First-principles data

- trigonal In2AlP2As (P3m1): PBE (remark: without LO-TO splitting) highest zone-center phonon 409 cm-1
- AuCu3-type ScIn3 (Pm-3m), -3.6% uniaxial strain along [111], other dimensions held: PET-OMat-S (machine-learned potential) (remark: without LO-TO splitting) highest zone-center phonon 199 cm-1
- orthorhombic GeBi2SeTe3 (Imm2): PET-OMAD-S (machine-learned potential) (remark: without LO-TO splitting) highest zone-center phonon 202 cm-1
- TaNbAl6 (Cmmm), -2.25% biaxial strain in the (010) plane, other dimensions held: PBEsol (remark: without LO-TO splitting) highest zone-center phonon 434 cm-1
- Cd7HgSe8 (P3m1): Stillinger-Weber (force field) (remark: without LO-TO splitting) highest zone-center phonon 259 cm-1
- zinc-blende GaN (F-43m), fixed AlN cell: AM05 (remark: without LO-TO splitting) highest zone-center phonon 614 cm-1 [expt.: unstrained GaN (F-43m): highest zone-centre phonon = 552 cm⁻¹]
- rock-salt CdSe: PET-OMat-S (machine-learned potential) (remark: without LO-TO splitting) highest zone-center phonon 79 cm-1 [expt.: CdSe (wurtzite, P63mc): zone-centre TO phonon = 172 cm⁻¹ (E1 (E perpendicular to c))]
- B2 FeAl: MACE-MPA-0 (machine-learned potential) (remark: without LO-TO splitting) highest zone-center phonon 294 cm-1